Computed values

compound & symmetry & system & measured & method & remark & result \\
\hline
demicheleite-(Cl) (BiSCl) & - & magnesium replacing bismuth, x_Mg = 25% & undoped BiSCl (Pnma): band gap = 1.89 eV (experimental value quoted from Springer Materials) & HSE06+D3(BJ) & - & computed max. energy gap near E$_{F}$ 1.371 eV; computed energy separation between the highest filled and lowest empty states 0.711 eV; net magnetic moment of the simulation cell (spin only) 1 μB; maximum site-projected spin moment 0.425 μB \\
ordered In$_{0.5}$Ga$_{0.5}$Se$_{0.5}$Te$_{0.5}$ & P6$_{3}$mc & - & - & DD-PBE0 & - & computed max. energy gap near E$_{F}$ 1.239 eV; computed energy separation between the highest filled and lowest empty states 1.239 eV \\
ordered In$_{0.5}$Ga$_{0.5}$Se$_{0.625}$Te$_{0.375}$ & Pm & - & - & r2SCAN+rVV10 & - & computed max. energy gap near E$_{F}$ 0.784 eV; computed energy separation between the highest filled and lowest empty states 0.784 eV \\
Be$_{2}$BO$_{3}$F & R-3c & tin replacing boron, 1 of 6 replaced & - & HISS & - & computed max. energy gap near E$_{F}$ 3.884 eV; computed energy separation between the highest filled and lowest empty states 2.648 eV; net magnetic moment of the simulation cell (spin only) 1 μB; maximum site-projected spin moment 0.145 μB \\
titanite-type CaGe2O5 & C2/c & Bi substituting for Ge (4-fold site), 1 in 8 & - & DFT-HSE06 & doubtful: the cell isn't fully relaxed & computed max. energy gap near E$_{F}$ 1.070 eV; computed energy separation between the highest filled and lowest empty states 0.889 eV; net magnetic moment of the simulation cell (spin only) 1 μB; maximum site-projected spin moment 0.222 μB \\
CuGaSiO4 & I212121 & antimony-on-silicon substitution, 1 in 4 & - & sX-LDA & doubtful & computed max. energy gap near E$_{F}$ 2.597 eV \\
ordered Hf$_{0.6}$Ti$_{0.4}$S$_{0.8}$Se$_{1.2}$ & - & neutral hafnium-on-titanium antisite (next to 4 S and 2 Se) in a sheet, supercell size: 30 atoms & - & DFT-HSE06 & - & computed max. energy gap near E$_{F}$ 1.022 eV; computed energy separation between the highest filled and lowest empty states 1.022 eV \\
monoclinic Ba$_{2}$CoSi$_{2}$O$_{7}$ & - & - & - & PBE0 & - & computed max. energy gap near E$_{F}$ 5.289 eV; computed energy separation between the highest filled and lowest empty states 5.289 eV; maximum site-projected spin moment 2.617 μB \\
ordered In$_{0.5}$Al$_{0.5}$N & P3m1 & neutral aluminum-on-indium antisite, supercell size: 36 atoms & In0.5Al0.5N (alloy, wurtzite, P63mc): optical gap = 2.56 eV (film, sputtered on sapphire, degenerate n-type 10^20-10^21 cm-3, Burstein-Moss shifted) & evGW0@r2SCAN & - & computed max. energy gap near E$_{F}$ 1.927 eV; computed energy separation between the highest filled and lowest empty states 1.927 eV \\
SnGe2Si4 & C2 & P substituting for Si (site 2 of 8), 1 in 16 & - & DFT-HSE06 & - & computed max. energy gap near E$_{F}$ 0.321 eV; computed energy separation between the highest filled and lowest empty states 0.000 eV \\
MoO3 & Pnna & - & MoO3 (Pnma): band gap = 2.8 eV (powder, diffuse reflectance) & DFT-PBEsol & - & computed max. energy gap near E$_{F}$ 1.658 eV; computed energy separation between the highest filled and lowest empty states 1.658 eV \\
AgAuCl$_{4}$ & - & atomically thin sheet & - & r2SCAN+SOC & - & computed max. energy gap near E$_{F}$ 1.135 eV; computed energy separation between the highest filled and lowest empty states 1.135 eV \\